Mg8TiSi3O16 (space group Pm) / PBEsol / threshold energy for strong absorption (10 per micrometer): 5.146 eV / 589 nm reflectivity: 8.546 % / RI at 589 nm: 1.826 / 589 nm extinction coefficient: 0.000 / RI at 193 nm: 2.242 / 193 nm extinction coefficient: 0.545
Pt<sub>4</sub>Co (space group #139) / r2SCAN+SOC / density of states N(E) averaged over approximately E<sub>F</sub> ± 0.2 eV: 1.048 states/eV per atom / largest local spin magnetic moment μ<sub>spin</sub>: 2.166 μ_B / max. abs. orbital moment on a single atom: 0.069 μ_B
NbTaO (space group #99) / HSE06+D3(BJ) / density of states N(E) averaged over approximately E<sub>F</sub> ± 0.2 eV: 0.403 states/eV per atom
caesium bismuth telluride (CsBi<sub>4</sub>Te<sub>6</sub>) (space group #12) / PBEsol / cell volume per atom: 36.1 Å^3/atom [experimental value: volume = 36.49 Å³/atom (293 K, diffraction)]
HfAg<sub>3</sub>NaTe<sub>4</sub> (space group #215), uniaxially strained by +2.4% along [001], zero transverse strain / HSE06 / conduction-band effective mass: 0.65 mₑ
Ti6GaSi (space group P-6m2) / r²SCAN / 589 nm reflectivity: 56.90 % / RI at 589 nm: 3.578 / 589 nm extinction coefficient: 3.500 / RI at 193 nm: 1.996 / 193 nm extinction coefficient: 2.311
NiTiSi<sub>3</sub> (space group #65) / MACE-MPA-0 (machine-learned potential) (remark: without LO-TO splitting) / ω<sub>max</sub>(Γ): 507 cm⁻¹
tin monoarsenide (SnAs) (space group #12) / r2SCAN+rVV10 / cell volume per atom: 27.9 Å^3/atom
Cr<sub>2</sub>OTeBr<sub>2</sub> (space group #59), at p = 1 GPa / HSE06 / largest local spin magnetic moment μ<sub>spin</sub>: 3.295 μ_B
TaGeSb (space group P4/nmm) / PBEsol / ΔE<sub>f</sub>: -0.26 eV atom⁻¹
ZrTiNi2Au2Al2 (space group P3m1) / LDA / ΔE<sub>f</sub>: -0.60 eV atom⁻¹
Cs<sub>3</sub>H<sub>2</sub>F (space group #71) / PBE0 / threshold energy for strong absorption (10 per micrometer): 5.055 eV / 589 nm reflectivity: 5.632 % / RI at 589 nm: 1.622 / 589 nm extinction coefficient: 0.000 / RI at 193 nm: 1.731 / 193 nm extinction coefficient: 0.242